{"formula": "Zr2CO", "sg": "P4/mmm", "case": "(110) surface, 9.2 Å film", "xc": "PBEsol", "avg. NN distance rNN [angstrom]": 2.232, "extent of the slab's atomic coordinates along the surface normal [angstrom]": 7.198, "closest atom–atom distance [angstrom]": 2.159}
{"formula": "SiAl₂", "sg": "P3̄m1", "case": "neutral aluminum-on-silicon antisite, supercell of 27 atoms", "xc": "PBE", "density of states within about 0.4 eV of the Fermi energy [states/eV per atom]": 0.418}
{"formula": "ordered InP₀.₆As₀.₄", "sg": "Cm", "case": "neutral phosphorus vacancy defect (site 2 of 3), supercell of 30 atoms", "xc": "optB86b-vdW", "theoretical max. energy gap near EF [eV]": 0.497, "theoretical occupied-unoccupied gap [eV]": 0.000, "lab value": "InP0.6As0.4 (alloy, F-43m): band gap 0.93 eV (film, 4 K, photoluminescence)"}
{"formula": "orthorhombic ZnSiN₂ (100)", "sg": "Pna2₁", "case": "5.3-Å-thick slab", "xc": "PBE", "avg. NN distance rNN [angstrom]": 1.729, "extent of the slab's atomic coordinates along the surface normal [angstrom]": 3.681, "closest atom–atom distance [angstrom]": 1.660}
{"formula": "HfTi₂N₃", "sg": "P3̄m1", "xc": "PBEsol", "density of states within about 0.2 eV of the Fermi energy [states/eV per atom]": 0.346, "modulus of rigidity (Hill average) [GPa]": 185.1, "Young's modulus (Voigt–Reuss–Hill average) [GPa]": 456.5, "elastic stiffness constant C11 [GPa]": 516.8, "elastic stiffness constant C12 [GPa]": 141.8, "elastic stiffness constant C13 [GPa]": 190.6}
{"formula": "LiFeF₄", "sg": "Cmmm", "xc": "PBE", "remark": "not the ground state; doubtful", "average electron effective mass [m_0]": 5.71}
{"formula": "beta-Sn", "sg": "I4₁/amd", "case": "substitutional aluminum, doped with 12.5% aluminum", "xc": "PBE", "density of states within about 0.4 eV of the Fermi energy [states/eV per atom]": 0.499}
{"formula": "TiPtSi", "sg": "F4̄3m", "xc": "PBE", "theoretical band gap Eg [eV]": 0.94}